Simulation summary

HSE06 predicts that VGdO<sub>4</sub> in I4<sub>1</sub>/amd, no. 141 has a V/N of 13.7 Å^3/atom. In the lab, VGdO4 (I41/amd) shows a volume of 13.86 Å³/atom (293 K, diffraction).

HSE06 predicts that Au<sub>3</sub>HgY<sub>2</sub>Mg<sub>2</sub> in I4mm, no. 107 has a V/N of 21.2 Å^3/atom.

SevenNet-l3i5 (machine-learned potential) gives PdNiHfMg in Cmm2, no. 35 a V/N of 17.1 Å^3/atom.

r2SCAN+D3(BJ)+SOC predicts that AgTi<sub>2</sub>ZrN in P4/mmm, no. 123 (+2% uniaxial strain along [110]) has a V/N of 15.3 Å^3/atom.

HSE06 predicts that TaPd2Al in P4/mmm (+2% biaxial strain in the (001) plane) has a V/N of 15.3 Å^3/atom.

HSE06+D3(BJ) gives C<sub>6</sub>H<sub>4</sub>ClNO<sub>2</sub> in P1, no. 1 (at 1 GPa) a V/N of 10.4 Å^3/atom. Measurements on C6H4ClNO2 (P1) at ambient pressure find a volume of 11.08 Å³/atom (90 K, diffraction).

LDA gives ZrF<sub>2</sub> in R3m, no. 160 a V/N of 12.8 Å^3/atom.

r2SCAN predicts that ZnBa<sub>2</sub>O<sub>2</sub>Cl<sub>2</sub> in C2/m, no. 12 has a V/N of 23.3 Å^3/atom.

SevenNet-0 (machine-learned potential) predicts that HgTe in P42/mnm (+1% biaxial strain in the (001) plane) has a V/N of 39.4 Å^3/atom. In the lab, unstrained HgTe (F-43m) shows a volume of 33.50 Å³/atom (diffraction).

optB88-vdW predicts that TaLaCa<sub>2</sub>O<sub>6</sub> in R-3, no. 148 (at 20 GPa) has a V/N of 12.9 Å^3/atom.

GAM predicts that InGa3PSb3 in P3m1 (+2% uniaxial strain along [0001]) has a V/N of 30.9 Å^3/atom.

HSE06 predicts that Sr3Hf2TiPt6 in Cmmm has a V/N of 21.0 Å^3/atom.

vdW-DF3-opt2 gives Sr<sub>2</sub>N<sub>2</sub>F in C2/c, no. 15 a V/N of 17.7 Å^3/atom.

r2SCAN+rVV10 predicts that Co<sub>3</sub>ScB<sub>2</sub> in P6/mmm, no. 191 has a V/N of 10.0 Å^3/atom. In the lab, Co3ScB2 (P6/mmm) shows a volume of 10.27 Å³/atom (diffraction).

MS1 gives alpha-V<sub>2</sub>O<sub>5</sub> in Pmmn, no. 59 (+1.5% biaxial strain in the (100) plane) a V/N of 13.2 Å^3/atom. Experiment gives unstrained V2O5 (Pmmn) a volume of 12.91 Å³/atom (diffraction).

PBEsol gives ZnFeY<sub>2</sub>C in P4/mmm, no. 123 (+2.4% uniaxial strain along [110]) a V/N of 17.5 Å^3/atom.